Simulation summary

Within r2SCAN meta-GGA, VPbO2 in R-3m (-1% uniaxial strain along [11-20]) is found to have a net magnetic moment of 0.45 μB per atom.

MgMnPt2 in Cmmm was studied in HSE06 hybrid DFT, where its net magnetic moment equals 1.18 μB per atom.

Within LDA+SOC, MgCeSn in I4/mmm is found to have a net magnetic moment of 0.26 μB per atom.

Within HSE06 hybrid DFT, D019 GaFe₃ in P6₃/mmc, No. 194 (+1.6% biaxial strain in (101̄0), no Poisson relaxation) is found to have a net magnetic moment of 2.21 μB per atom.

Within HSE06 hybrid DFT, CoPd3 in P4/mmm (-2% biaxial strain in the (001) plane) is found to have a net magnetic moment of 0.83 μB per atom. Experiment gives unstrained CoPd3 (alloy, Fm-3m) a saturation moment per atom of 0.85 μB (magnetic induction).

CsCl-type RhMn ((110) in-plane biaxial strain of +0.8%) was studied in PBEsol+SOC, where its net magnetic moment equals 2.04 μB per atom.

Within GGA-PBEsol, Fe₂LaSi in R3̄m, No. 166 is found to have a net magnetic moment of 0.62 μB per atom.

Mn₂Fr₂BrCl₅ in Amm2, No. 38 (+2.4% [100] uniaxial strain, lateral dimensions fixed) was studied in GGA-PBEsol (remark: not the ground state), where its net magnetic moment equals 1.00 μB per atom.

MnC2N2SeS in Cm was studied in PBEsol+SOC (remark: not the ground state), where its net magnetic moment equals 0.71 μB per atom.

CrRb₂F₅ in P4/mmm, No. 123 ((001) in-plane biaxial strain of +1.5%) was studied in r2SCAN meta-GGA, where its net magnetic moment equals 0.00 μB per atom.

AlPd₂Fe₂ in R3̄m, No. 166 (lattice parameters set to Fe₂Co₂Al values) was studied in r2SCAN meta-GGA, where its net magnetic moment equals 1.14 μB per atom.

Within HSE12s, Al₂FeY in Cmcm, No. 63 (remark: doubtful: the cell isn't fully relaxed) is found to have a net magnetic moment of 0.68 μB per atom.

Au₅Mn in P6̄2m, No. 189 was studied in GGA-PBEsol, where its net magnetic moment equals 0.71 μB per atom.

Within vdW-DF-cx, PbNiCu₂O₄ in P2/m, No. 10 (lattice parameters set to Cu₂NiSnO₄ values) is found to have a net magnetic moment of 0.24 μB per atom.

ZnAuNd₂Si₂ in P6̄m2, No. 187 (under 2 GPa) was studied in HSE06 hybrid DFT (remark: doubtful: the run may have ended in a false, metastable or unconverged electronic or spin state), where its net magnetic moment equals 1.22 μB per atom.

Within GGA-PBEsol, CoMnEuP₂ in I4̄m2, No. 119 is found to have a net magnetic moment of 1.36 μB per atom.

Within r2SCAN+SOC, Au₂PtTi in P4/mmm, No. 123 is found to have a net magnetic moment of 0.38 μB per atom.

VCdAg₂Te₄ in I4̄2m, No. 121 (-1.5% [001] uniaxial strain) was studied in r2SCAN meta-GGA, where its net magnetic moment equals 0.13 μB per atom.

MnNa₃H₆ in R3̄, No. 148 ((112̄0) in-plane biaxial strain of -2.4%) was studied in r2SCAN meta-GGA, where its net magnetic moment equals 0.20 μB per atom.

Pt2Cu3Ni3 in Fmmm was studied in r2SCAN meta-GGA, where its net magnetic moment equals 0.30 μB per atom.

Cr₃Rb₃Se₅S in Cm, No. 8 was studied in HSE06 hybrid DFT, where its net magnetic moment equals 0.75 μB per atom.

Within HSE06 hybrid DFT, In2MnCdF6 in Fm-3m (on the lattice of In2MnZnF6) is found to have a net magnetic moment of 0.50 μB per atom.

Within HSE06 hybrid DFT, Sn₄NiMn₃Lu₂ in C222, No. 21 (lattice parameters set to Lu₂Mn₃NiGe₄ values) is found to have a net magnetic moment of 1.20 μB per atom.

CoFe7 in Fm-3m was studied in r2SCAN meta-GGA (remark: doubtful), where its net magnetic moment equals 2.67 μB per atom.